DFT results

PET-OMAD-S (machine-learned potential) run on ordered Sc₀.₅Al₀.₅N (space group P3m1), uniaxial strain ε = -2.4% along [112̄0] finished: volume = 12.2 Å³ per atom
PBEsol run on tetragonal scheelite BiVO4 (space group I41/a), -0.75% uniaxial strain along [110] finished: volume = 12.6 Å³ per atom [experiment: unstrained BiVO4 (Pbcn): volume = 13.46 Å³/atom (diffraction)]
PBEsol run on Ta2NbWC4 (space group P-6m2), -3% biaxial strain in the (0001) plane finished: volume = 10.5 Å³ per atom
PET-MAD-S 1.6 (machine-learned potential) run on ZrTaSi₂ (space group Pmm2) (remark: doubtful: it relaxed to a cell whose proportions differ from the given one's by over 8%) finished: volume = 17.2 Å³ per atom
MACE-MPA-0 (machine-learned potential) run on Rb₃CrBr₆ (space group I4/mmm), pressurized to 8 GPa finished: volume = 32.0 Å³ per atom
PET-MAD-S 1.6 (machine-learned potential) run on ordered Si₀.₅Sn₀.₅ (space group P3̄m1) finished: volume = 27.0 Å³ per atom
MACE-MPA-0 (machine-learned potential) run on Ta₅NbC₆ (space group P6̄), pressurized to 3 GPa finished: volume = 12.2 Å³ per atom
r2SCAN run on In₂NAs (space group R3m) finished: volume = 21.5 Å³ per atom
EAM (force field) run on Au₂NiAg (space group F4̄3m) finished: volume = 15.7 Å³ per atom
r2SCAN run on TiVC2 (space group R-3m) finished: volume = 9.5 Å³ per atom
PW91 run on Pb3Si5Ge8 (space group Pmm2) finished: volume = 26.4 Å³ per atom
SevenNet-0 (machine-learned potential) run on MgHf₂Nb (space group Pmm2) finished: volume = 21.0 Å³ per atom